Calculated properties

Compound, Symmetry, System, Functional, Remark, Result, observed
rhombohedral indium titanium sulfide InTiS2, No. 166, -, r2SCAN meta-GGA, -, crystal density 4.41 g cm⁻³; energy above the convex hull of competing phases 19 meV per atom; cohesion energy 4.43 eV atom⁻¹; electronic DOS g(EF) 0.53 per eV per atom, -
La6NbO12, R-3, -, r2SCAN meta-GGA, -, largest atom-resolved magnetic moment 0.15 μB; saturation magnetic polarisation Js 0.04 T; magnitude of the spin polarization at the Fermi level 100 %; E(lowest non-FM order) − E(FM) 11 meV per magnetic atom, -
monoclinic intermetallic W5Os2Ir5, No. 10, -, r2SCAN meta-GGA, -, enthalpy of formation -0.24 eV atom⁻¹, -
cubic In2SiO4, No. 227, -, r2SCAN meta-GGA, -, enthalpy of formation -1.84 eV atom⁻¹, -
cubic Al6MgAs4Se4, No. 216, -, r2SCAN+rVV10, -, crystal density 3.70 g cm⁻³; energy above the convex hull of competing phases 92 meV per atom; cohesion energy 3.93 eV atom⁻¹, -
triclinic Ti7AcRb32O31F, No. 1, -, r2SCAN meta-GGA, -, rigidity modulus 11 GPa; modulus of elasticity in tension 31 GPa, -
Rh5IrSe8, P2, -, r2SCAN meta-GGA, -, enthalpy of formation -0.47 eV atom⁻¹, -
hexagonal Ga2SeS, No. 186, -, HSE06 hybrid DFT, -, calculated Eg (direct) 2.35 eV; calculated band gap with SOC 2.32 eV, -
rhombohedral Cd2Ba6As2S5, No. 166, -, r2SCAN+rVV10, -, average volume per atom 30.8 A^3/atom, -
tetragonal uranium cobalt boride UCo2B2 (103) surface, No. 139, -, r2SCAN meta-GGA, -, surface formation energy 2.14 J m-2, -
Zr3Pt2N2, R-3m, -, r2SCAN meta-GGA, -, bulk modulus B 188 GPa, -
orthorhombic Al5AsP4, No. 36, -, HSEsol, -, total magnetic moment per atom 0.00 μ_B/atom, -
tetragonal Ni4Co2Ac3B6C3 (116) surface, No. 139, nonmagnetic calculation, GGA-PBEsol, -, work function 3.34 eV, -
MgPt3, I4/mmm, -, r2SCAN+rVV10, -, average volume per atom 15.1 A^3/atom, MgPt3 (P4/mmm): volume 14.00 Å³/atom (diffraction)
monoclinic copper gold oxide Cu2AuO4 (110) surface, No. 15, -, r2SCAN+U+rVV10, may be polar, surface formation energy 1.33 J m-2, -
AcBi12Sc11O36, P1, -, r2SCAN meta-GGA, -, enthalpy of formation -2.53 eV atom⁻¹, -